{"compound": "CsKAgSbCl6", "space_group": "F-43m", "method": "r2SCAN", "m_e* [m0]": 0.37}
{"compound": "ordered BaHf0.5Zr0.5O3", "space_group": "P4/mmm", "system": "Ca-on-Ba substitution (Ca_Ba), 1/6 substitution", "method": "r2SCAN", "substitution energy E_sub [eV]": 0.83}
{"compound": "InO7Si2Y", "space_group": "C2", "method": "PBE", "remark": "doubtful: it includes the strain energy of another functional's geometry", "mixing enthalpy with respect to C2/m Y2Si2O7 and C2/m In2Si2O7 [meV atom⁻¹]": 5.639}
{"compound": "α-LiAlO2", "space_group": "R-3m", "system": "(11-20) surface, 4.2 Å film", "method": "HSE06@PBE", "VBM depth below vacuum [eV]": 6.59}
{"compound": "MoN3TaW", "space_group": "R3", "system": "Bi-on-W substitution (Bi_W), +0.75% biaxial strain in the (0001) plane, 1/4 doping", "method": "r2SCAN", "electronic DOS in a window of about ±0.4 eV centered on the Fermi energy [states/eV per atom]": 0.417}
{"compound": "Ti2HfCN2", "space_group": "Immm", "system": "(001) surface, 13.9 Å film", "method": "PBEsol", "E_vac − E_F [eV]": 3.31}
{"compound": "IPZr", "space_group": "P3m1", "system": "two-dimensional (2D) nanosheet, thickness of 2 layers", "method": "PBE+D3(BJ)", "cleavage energy E_cl [J/m2]": 0.57}
{"compound": "AsSbSTe2", "space_group": "R3m", "system": "sheet, 1 layer", "method": "PBE+D3(BJ)", "average nearest-neighbor distance ⟨d_NN⟩ [Å]": 2.827, "vertical distance between the top and bottom atoms [Å]": 6.622, "lattice parameter a [Å]": 3.998}
{"compound": "AlB2-type yttrium diboride", "space_group": "P6/mmm", "method": "rSCAN", "electronic DOS in a window of about ±0.4 eV centered on the Fermi energy [states/eV per atom]": 0.284}
{"compound": "wurtzite aluminium nitride(10-10)", "system": "8.1 Å thick film", "method": "HSE06@PBE", "calculated E_g^dir [eV]": 3.848, "experiment": "bulk AlN (hexagonal, P63mc): band gap = 6.0 eV"}
{"compound": "AlBi2FeO6", "space_group": "R3", "method": "PBE", "lattice parameter a [Å]": 5.549, "unit-cell parameter c [Å]": 13.87, "density ρ [g cm⁻³]": 8.036, "average nearest-neighbor distance ⟨d_NN⟩ [Å]": 2.009, "mean separation ⟨d⟩ between bismuth and its 6 closest neighbors [Å]": 2.407}
{"compound": "rutile-type silicon(IV) oxide(0 0 1)", "system": "4.0 Å thick film", "method": "r2SCAN", "VBM depth below vacuum [eV]": 7.27, "experiment": "SiO2 (amorphous): ionisation energy = 9.4 eV"}
{"compound": "ordered PdGe0.5Si0.5", "space_group": "P21", "method": "PBEsol", "formation energy per atom [eV atom⁻¹]": -0.43}
{"compound": "As2Cr2I2V(0 0 1)", "space_group": "C2/m", "system": "12.2 Å thick film", "method": "PBEsol", "magnetic moment per atom [μ_B/atom]": 1.27}
{"compound": "WMoSe4", "space_group": "P-6m2", "system": "neutral Se vacancy (next to 3 Mo), 24-atom cell, from the pure elements", "method": "LDA", "remark": "doubtful: it includes the strain energy of another functional's geometry", "defect formation energy [eV]": 3.23}
{"compound": "Al2NbNi", "space_group": "I-4m2", "system": "Si-on-Al substitution (Si_Al) (site 2 of 2), 1/18 substitution", "method": "PBE", "electronic DOS in a window of about ±0.4 eV centered on the Fermi energy [states/eV per atom]": 0.809}
{"compound": "B3 beryllium selenide", "method": "HSE06@PBE", "calculated bandgap [eV]": 3.49, "experiment": "band gap = 4.2 eV"}
{"compound": "Si5Sn(11-20)", "space_group": "P3m1", "system": "H-terminated 7.9 Å slab", "method": "PBEsol", "VBM depth below vacuum [eV]": 4.66}
{"compound": "ordered W0.5Mo0.5SeTe", "space_group": "Pm", "method": "rev-vdW-DF2", "lattice parameter a [Å]": 5.902, "length of lattice vector b [Å]": 3.418, "unit-cell parameter c [Å]": 7.164, "density ρ [g cm⁻³]": 8.193, "average nearest-neighbor distance ⟨d_NN⟩ [Å]": 2.606, "interaxial angle β in the conventional cell [deg]": 103.7}
{"compound": "Ge3Si2Sn(11-20)", "space_group": "P3m1", "system": "H-terminated 4.1 Å slab", "method": "PBEsol", "electron affinity χ [eV]": 3.01}
{"compound": "β-trisilicon tetranitride(0001)", "space_group": "P63/m", "system": "4.4 Å thick film", "method": "PBEsol", "electron affinity χ [eV]": 4.77, "experiment": "Si3N4 (amorphous): electron affinity = 2 eV"}
{"compound": "Ge2IrNiRu2(0 0 1)", "space_group": "P-4m2", "system": "6.2 Å thick film", "method": "PBEsol", "electronic DOS in a window of about ±0.2 eV centered on the Fermi energy [states/eV per atom]": 1.427}
{"compound": "LiNbO3-type lithium metatantalate", "method": "r2SCAN", "density ρ [g cm⁻³]": 7.452, "average nearest-neighbor distance ⟨d_NN⟩ [Å]": 1.936, "lattice parameter a [Å]": 5.137, "unit-cell parameter c [Å]": 13.80, "mean separation ⟨d⟩ between tantalum and its 6 closest neighbors [Å]": 1.992, "experiment": "density = 7450 kg/m³ (single crystal, trigonal 3m), a = 5.153, c = 13.767 Å (powder XRD)"}
{"compound": "ordered In0.5Al0.5Sb", "space_group": "R3m", "system": "Ge-on-Sb substitution (Ge_Sb) (next to 3 Al and 1 In), 1/14 substitution", "method": "PBEsol", "remark": "doubtful", "substitution energy E_sub [eV]": 0.63}